Calculated properties

PBEsol run on wurtzite MgSe finished: formation enthalpy = -1.2 eV per atom [measured: MgSe (Fm-3m): formation enthalpy -293 kJ/mol (powder, tabulated experimental enthalpy)]
revPBE run on Al5CuRuW [P4/mmm, No. 123] (remark: doubtful: it includes the strain energy of another functional's geometry) finished: formation enthalpy = -0.3 eV per atom
MACE-MPA-0+D3(BJ) (machine-learned potential) run on fluorite O2Ti finished: formation enthalpy = -3.0 eV per atom [measured: O2Ti (phase not stated): formation enthalpy -944.7 kJ/mol (298 K)]
LDA run on LiInO2 [I41/amd] (remark: doubtful: it includes the strain energy of another functional's geometry) finished: formation enthalpy = -2.0 eV per atom
MACE-MPA-0 (machine-learned potential) run on AlCu [P3m1, No. 156] finished: formation enthalpy = 0.0 eV per atom [measured: AlCu (C2/m): formation enthalpy -9.8 kcal/mol (298 K)]
PBEsol run on CHfMoTi [P63mc, No. 186] finished: formation enthalpy = -0.3 eV per atom
LDA run on ordered Hf0.5Zr0.5C [P-6m2, No. 187] (remark: doubtful: it includes the strain energy of another functional's geometry) finished: formation enthalpy = -0.6 eV per atom
PET-OMAD-S (machine-learned potential) run on C2SiW [P3m1, No. 156] finished: formation enthalpy = 0.3 eV per atom
LDA run on Al2InN4Sc [P4mm, No. 99] (remark: doubtful: it includes the strain energy of another functional's geometry) finished: formation enthalpy = -1.5 eV per atom
LDA run on SnIn2 [Fm-3m] finished: formation enthalpy = 0.1 eV per atom
r2SCAN run on RhRu3 [Pm-3m, No. 221] finished: formation enthalpy = 0.1 eV per atom
r2SCAN run on rock-salt TiC [Fm-3m] finished: formation enthalpy = -1.0 eV per atom [measured: formation enthalpy -184.1 kJ/mol (298.15 K, oxygen bomb calorimetry)]
LDA run on BeO [Fm-3m] finished: formation enthalpy = -2.6 eV per atom [measured: BeO (bromellite, P63mc): formation enthalpy -598.7 kJ/mol (298 K)]
vdW-DF-cx run on ordered Sc0.5In0.5N [R3m, No. 160] finished: formation enthalpy = -1.1 eV per atom
LDA run on CGe2Si [P-4m2, No. 115] finished: formation enthalpy = 0.5 eV per atom
PET-OMAD-S (machine-learned potential) run on ordered InP0.75As0.25 [P-43m, No. 215] finished: formation enthalpy = -0.2 eV per atom
PBEsol run on NaO3Br [R3m] finished: formation enthalpy = -0.7 eV per atom [measured: NaO3Br (P213): formation enthalpy -0.6925 eV/atom (298.15 K, National Bureau of Standards evaluation of thermochemical measurements)]
SevenNet-l3i5 (machine-learned potential) run on MoRuTi2 [P4/mmm, No. 123] finished: formation enthalpy = -0.5 eV per atom
PBEsol run on Pb2S3Sn [P-3m1, No. 164] finished: formation enthalpy = -0.5 eV per atom
LDA run on Heusler Cu2InTi finished: formation enthalpy = -0.2 eV per atom
PBEsol run on tetragonal AsCu3S4 finished: formation enthalpy = -0.3 eV per atom [measured: AsCu3S4 (Pmn21): formation enthalpy -172.2 kJ/mol, or -0.2231 eV/atom (powder, 298 K, EMF)]
PET-OMat-S (machine-learned potential) run on CLi2P2 [I4/mmm, No. 139] finished: formation enthalpy = -0.1 eV per atom
PBEsol run on GeMgN2 [R3m, No. 160] finished: formation enthalpy = -0.5 eV per atom
LDA run on AlCMo2 [P-6m2, No. 187] finished: formation enthalpy = -0.1 eV per atom
LAK run on Mo3Ta [Cmmm, No. 65] finished: formation enthalpy = -0.1 eV per atom
r2SCAN run on N2Ti2VZr [Amm2, No. 38] finished: formation enthalpy = -1.3 eV per atom
SCAN run on C4Ta3Ti [Pm-3m, No. 221] (remark: doubtful: it includes the strain energy of another functional's geometry) finished: formation enthalpy = -0.8 eV per atom
PET-MAD-S 1.6 (machine-learned potential) run on BInPSb [R3m, No. 160] finished: formation enthalpy = 0.0 eV per atom
PET-OMAD-S (machine-learned potential) run on ordered LiI0.75Cl0.25 [Pm-3m, No. 221] finished: formation enthalpy = -1.4 eV per atom
SevenNet-l3i5 (machine-learned potential) run on WNb [Pm-3m] finished: formation enthalpy = -0.1 eV per atom
revTPSS run on ordered Ti0.5Hf0.5C [P4/mmm, No. 123] finished: formation enthalpy = -1.0 eV per atom
r2SCAN run on WMoCGe [P3m1] finished: formation enthalpy = 0.1 eV per atom